Computed values

- MgCuSnS4 (Imma), neutral S-on-Cu antisite, 28-atom cell, from the pure elements: DFT (PBEsol) ΔE$_{f}$ 1.6 eV
- Na$_{2}$O (P4$_{2}$/mnm): hybrid DFT (HSE06) lattice constant a 5.206 angstrom, unit cell dimension c 3.643 angstrom, crystal density 2.085 g/cm3, average distance from each atom to its closest neighbor 2.282 angstrom, mean interatomic distance between sodium and its 3 nearest neighbouring atoms 2.292 angstrom [expt.: Na2O (fluorite, Fm-3m): density = 2.39 g/cm³ (X-ray)]
- Nb$_{8}$Pt (I4/mmm): SevenNet-l3i5 (machine-learned potential) (remark: without LO-TO splitting) highest optical phonon frequency at Γ 187 cm-1
- NiAlNO (P4/nmm), (100) facet, 3.5 Å film: hybrid DFT (HSE06) theoretical smallest direct gap 1.227 eV
- NiCu$_{3}$ (Pm$\bar{3}$m): DFT (r2SCAN) lattice constant a 3.548 angstrom, crystal density 9.269 g/cm3, average distance from each atom to its closest neighbor 2.509 angstrom, mean interatomic distance between nickel and its 12 nearest neighbouring atoms 2.509 angstrom
- LiAgBi2Se4 (P2/m), neutral Ag-on-Bi antisite (site 1 of 2), 32-atom cell, from the pure elements: DFT (PBEsol) ΔE$_{f}$ 1.3 eV
- TaNb$_{2}$Ge$_{6}$ (C222), (001) facet, 13.5 Å film: hybrid DFT (HSE06) theoretical electronic band gap 0.0 eV
- PdAu$_{2}$Sn$_{4}$ (C2/m): DFT (r2SCAN) lattice constant a 12.93 angstrom, b-axis length 4.206 angstrom, unit cell dimension c 6.892 angstrom, crystal density 10.04 g/cm3, average distance from each atom to its closest neighbor 2.735 angstrom, conventional unit-cell parameter β 120.7 degrees
- YPt$_{2}$Cu (I4/mmm), (100) facet, 10.2 Å film: DFT (PBEsol) surface energy 1.7 J/m^2
- IrBiS (Pca21): DFT (PBEsol) (remark: without LO-TO splitting) highest optical phonon frequency at Γ 343 cm-1 [expt.: IrBiS (P213): highest zone-centre phonon = 328.8 cm⁻¹ (single crystal, 295 K, Raman)]
- CaV$_{2}$B$_{6}$ (Immm): DFT (PBEsol) atomic volume 10 A^3/atom
- Bi$_{2}$Sb$_{2}$S$_{3}$Te$_{3}$ (P2/m), freestanding sheet, 1 layer: HISS theoretical smallest direct gap 0.831 eV